First-principles data

Within DFT-r2SCAN, NbTi2O(110) [Cmmm] is found to have a γ_surf of 2.72 J m⁻².

Within r2SCAN+rVV10, TaTiCaNaO6 [Pc] is found to have a D_calc of 5.69 g/cm3, an energy relative to competing phases of 12 meV per atom and a cohesive energy of 6.58 eV/atom.

In2Fe2Bi2O9 [Pbam] was studied in r2SCAN+U, where its cell volume per atom equals 14.6 Å^3/atom.

Within derived from displacements and Berry phases for the dielectric response (r2SCAN+U), inverse spinel NFO [Imma] is found to have a lowest polar phonon frequency of 151 cm^-1.

YLa3O6 [Ia-3] (temperature: 300) was studied in Boltzmann equation in r2SCAN, where its κl,avg at T = 300 K (r²SCAN) equals 6.44 W/m·K, its lattice thermal conductivity along the least conductive direction at 300 K (BTE, r2SCAN) equals 6.44 W/m·K, its κph anisotropy ratio (max/min, 300 K, r2SCAN-BTE) equals 1.00, its ⟨Γ/ω⟩ (phonon BTE, r2SCAN, 300 K) equals 2.12 % and its fraction of the phonon thermal conductivity carried by interband tunneling at 300 K (r2SCAN BTE) equals 9.40 %.

In2Zn5S8 [I-4m2] was studied in DFT-r2SCAN, where its BTE-calculated LTC along the a axis at 300 K using r2SCAN equals 9.69 W/m·K, its κL along b at 300 K (r2SCAN, phonon BTE) equals 9.69 W/m·K, its lattice thermal conductivity κL in the c direction at 300 K from the phonon BTE with the r2SCAN functional equals 10.41 W/m·K, its phonon mean free path at 50% cumulative lattice thermal conductivity at 300 K (BTE, r2SCAN) equals 153.0 nm, its κL (avg., isotopically pure, 300 K, r2SCAN-BTE) equals 10.13 W/m·K and its Γ_4ph/Γ_total of heat-carrying phonons at 300 K (r2SCAN, BTE) equals 10.1 %.

IrHfGe(100) [Pnma] was studied in DFT-r2SCAN, where its work function φ equals 3.21 eV.

Cu3AsSe2S2 [Pmn21] (temperature: 300) was studied in DFT-HSE06, where its maximum directional lattice thermal conductivity κ_lat at T = 300 K (BTE with HSE06 force constants) equals 2.56 W/m·K, its mean phonon thermal conductivity κph at 300 K for isotopically pure material (Boltzmann transport, HSE06) equals 2.32 W/m·K, its relative contribution of four-phonon processes to the scattering of heat-carrying modes at 300 K, from the Boltzmann transport equation with HSE06 equals 11.9 %, its phonon mean-free-path at a normalised accumulated thermal conductivity of 0.5 at 300 K (Peierls–Boltzmann equation, HSE06) equals 87.3 nm, its HSE06 lattice thermal conductivity in the a direction at 300 K from the phonon BTE equals 2.35 W/m·K and its bb component of the lattice thermal conductivity tensor at 300 K (BTE with HSE06 force constants) equals 2.02 W/m·K.

Within r2SCAN+rVV10, Sc4GeTe4 [Ibam] is found to have a cell volume per atom of 26.0 Å^3/atom.

Within r2SCAN+rVV10, ordered CdTe0.8S0.2 [Imm2] is found to have a BTE-calculated LTC along the a axis at 300 K using r2SCAN of 3.23 W/m·K, a κL along b at 300 K (r2SCAN, phonon BTE) of 2.57 W/m·K, a lattice thermal conductivity κL in the c direction at 300 K from the phonon BTE with the r2SCAN functional of 3.02 W/m·K, a phonon mean free path at 50% cumulative lattice thermal conductivity at 300 K (BTE, r2SCAN) of 149.6 nm, a κL (avg., isotopically pure, 300 K, r2SCAN-BTE) of 2.96 W/m·K and a Γ_4ph/Γ_total of heat-carrying phonons at 300 K (r2SCAN, BTE) of 28.1 %.

BiLuO3 [R3c] was studied in DFT-r2SCAN, where its ΔEf equals -2.52 eV/atom.

ordered Rb1.5Na0.5Te [Ibam] was studied in G0W0 from r2SCAN, with spin-orbit coupling where it matters, averaged at 300 K, over all directions, where its average effective mass of holes in one-shot GW equals 9.473 m₀.

WYB4 [Pbam] was studied in DFT-r2SCAN, where its BTE-calculated LTC along the a axis at 300 K using r2SCAN equals 36.84 W/m·K, its κL along b at 300 K (r2SCAN, phonon BTE) equals 33.20 W/m·K, its lattice thermal conductivity κL in the c direction at 300 K from the phonon BTE with the r2SCAN functional equals 54.17 W/m·K, its phonon mean free path at 50% cumulative lattice thermal conductivity at 300 K (BTE, r2SCAN) equals 235.9 nm, its κL (avg., isotopically pure, 300 K, r2SCAN-BTE) equals 43.85 W/m·K and its Γ_4ph/Γ_total of heat-carrying phonons at 300 K (r2SCAN, BTE) equals 1.5 %.

Within DFT-r2SCAN, A15 Nb3Si is found to have a width of the photon-energy interval showing hyperbolic behaviour of 0.00 eV, a C*ab of 5, a L* of 80, a colour coordinate a* of -2, a b* of 4 and a plasma energy (minimum over polarisation directions) of 4.00 eV.

Experimentally, CdS (P63mc) has a hole mass of 0.8 m_e (wurtzite) and an electron mass of 0.21 m_e (average weighted mass). wurtzite CdS [P63mc] was studied in a calculation of effective masses (r2SCAN on HSE06's structure, without spin-orbit coupling), where its conduction-band density of states effective mass equals 0.16 m₀, its hole density-of-states effective mass equals 2.00 m₀, its average effective mass of holes equals 1.26 m₀, its closest approach in energy of the next band to the lowest conduction band in the vicinity of the CBM equals 1.50 eV, its lightest principal electron mass equals 0.16 m₀ and its heaviest principal electron mass equals 0.17 m₀.

Within DFT-r2SCAN, In3ZnTi4 [P4/mmm] is found to have a maximum on-site magnetic moment of 1.03 μB, a volume magnetization μ0M of 0.00 T, a magnitude of the spin polarisation P at the Fermi energy of 0.00 % and a ferromagnetic stabilization energy relative to the lowest competing magnetic order of -29 meV per magnetic atom.

Within r2SCAN+rVV10, ZrMoN2 [Pnma] is found to have a cell volume per atom of 10.9 Å^3/atom.

Within isotropic Eliashberg theory in r2SCAN, Ti3SiN2 [P63/mmc] is found to have a superconducting transition temperature from isotropic Eliashberg theory of 3.0 K.

When Ge (Fd-3m) is measured, the surface energy is 1.06 J/m² ({111} implied). Within DFT-r2SCAN, the (211) surface of diamond-cubic Ge [Fd-3m] is found to have a γ_surf of 1.25 J m⁻².

half-Heusler PtTiGe [F-43m] was studied in HSEsol, where its calculated minimum direct band gap equals 2.62 eV, its calculated energy gap including spin-orbit interaction equals 1.54 eV, its D_calc equals 10.27 g/cm3 and its energy relative to competing phases equals -220 meV per atom.

RuMg2H6 [Fm-3m] was studied in DFT-r2SCAN, where its cell volume per atom equals 8.0 Å^3/atom.

Within strained cells' stresses (r2SCAN+rVV10), Au3La3Sb4 [I-43d] (temperature: 900, carriers: holes, doping: 19) is found to have a longitudinal modulus CL as entered in AMSET of 139 GPa.

ThY4N5 [I4/m] was studied in anisotropic Eliashberg theory in r2SCAN, where its superconducting transition temperature from anisotropic Eliashberg theory with the r2SCAN functional equals 0.0 K.

Within Boltzmann transport with scattering in proportion to the density of states (r2SCAN's bands fitted to HSE06's, with spin-orbit coupling), cinnabar (mercuric sulfide) is found to have a p-type Seebeck coefficient S (p = 10²¹ cm⁻³, T = 600 K, τ⁻¹ ∝ DOS) of 102 uV/K.

Within a photodiode's simulation (drift-diffusion, with HSE06's gap and AMSET on r2SCAN's bands), In3BiS6 [P21/m] is found to have a photodiode 3 dB bandwidth of 3.70 GHz, an efficiency-bandwidth product of 3.70 GHz and a saturation photocurrent per unit area of 1674.1 A/cm².

Sr5Ge2Bi [I4/mcm] was studied in DFT-r2SCAN, where its daylight transmittance at a film thickness of 10 nm equals 26 %, its localized surface plasmon resonance quality factor −ε1/ε2 at 633 nm equals 0.00, its spectral reflectance at 633 nm equals 40 %, its reflectivity difference ΔR between polarisations at λ = 633 nm equals 2 points, its average interband ε2 from 800 to 2500 nm equals 5.7 and its mean absorption cross section per unit volume of a small sphere in water at wavelengths from 700 to 1350 nm equals 3.13 μm² per μm³.

Measurements on Cd0.2Zn0.8Se (alloy, zincblende, F-43m) find a band gap of 2.37 eV (film, 300 K, spectroscopic ellipsometry). ordered Cd0.2Zn0.8Se [I-4m2] was studied in DFT-HSE06, where its calculated band gap equals 2.06 eV.

L12 Ir3Ti was studied in DFT-r2SCAN, where its principal plasma energy ratio ħω_p,mid/ħω_p,max equals 1, its solar-weighted absorptance of a planar surface equals 37 %, its daylight transmittance at a film thickness of 10 nm equals 9 %, its localized surface plasmon resonance quality factor −ε1/ε2 at 633 nm equals 0.00, its spectral reflectance at 633 nm equals 58 % and its reflectivity difference ΔR between polarisations at λ = 633 nm equals 0 points.

Within r2SCANh, Hg2Ge2AsP3 [C2] is found to have a ΔEf of -0.01 eV/atom.

Ca6MnScB6O18 [P-1] was studied in r2SCAN+U, where its cell volume per atom equals 10.9 Å^3/atom.

W2N [P63/mmc] (temperature: 300, grain: 20, mass of: N, mass: 56.0) was studied in Boltzmann equation in r2SCAN+rVV10, with N's mass set to 56, where its mean phonon Γ/ω at 300 K (r2SCAN BTE, atomic mass of one species altered) equals 0.29 %, its coherence fraction κC/(κP + κC) at 300 K from r2SCAN BTE calculations with one element's mass modified equals 0.13 %, its four-phonon scattering fraction for heat-carrying modes at 300 K from the Boltzmann transport equation with r2SCAN and an altered atomic mass for one element equals 2.8 % and its phonon mean free path at 50% cumulative lattice thermal conductivity at 300 K (BTE, r2SCAN, one element's mass changed) equals 72.2 nm.

hexagonal yttrium oxide sulfide was studied in r2SCAN+rVV10, where its bulk modulus equals 130 GPa.